CoPtCuNi (P4mm)
functional: PET-OMat-S (machine-learned potential)
remark: without LO-TO splitting
highest Γ-point phonon frequency: 257 cm-1

TiW3Co8 (P-4m2)
functional: GGA-PBEsol
density of states within about 0.4 eV of the Fermi energy: 1.531 states/eV per atom
degree of spin polarisation around EF: -10.16 %
largest local magnetic moment (spin contribution): 0.367 μB

lead metavanadate (Pnma), under +2.4% shear between [001] and [010]
functional: GGA-PBEsol
mh* (harmonic average over directions): 1.674 m_0
strain energy: 0.998 meV per atom
shearing stress (τ): 1.062 GPa

TaTi2C3 (P-3m1)
functional: PET-MAD-S 1.6 (machine-learned potential)
ΔEf: -0.98 eV atom⁻¹

TaSnS4 (P-3m1)
functional: optB88-vdW
ΔEf: -0.70 eV atom⁻¹

lanthanum dititanate pyrochlore, biaxial ε∥ = +1%, (110) plane
functional: PET-MAD-S 1.6+D3(BJ) (machine-learned potential)
volume: 12.9 A^3/atom
experimental value: unstrained La2Ti2O7 (P21): volume = 12.65 Å³/atom (diffraction)

FePtPdNi (Pmmm), biaxial ε∥ = +2%, (001) plane
functional: EAM (force field)
volume: 13.0 A^3/atom

ScMn2AlC (P4/mmm), non-spin-polarized
functional: DFT-LDA
density of states within about 0.4 eV of the Fermi energy: 1.005 states/eV per atom

PbGeSi2O8 (P3)
functional: MACE-MPA-0 (machine-learned potential)
remark: without LO-TO splitting
highest Γ-point phonon frequency: 1089 cm-1

zircon-type scandium arsenate
functional: GGA-PBEsol
ε(0): 13.2

SnHgTiTe4 (R3m)
functional: vdW-DF-C09
net spin moment: 0.05 μ_B/atom

TiHf3C3N (R3m), +1% (0001) biaxial strain, out-of-plane dimension fixed
functional: GGA-PBEsol
density of states within about 0.2 eV of the Fermi energy: 0.195 states/eV per atom
strain energy: 4.433 meV per atom
average in-plane stress (σxx + σyy)/2 (tensile > 0): 6.204 GPa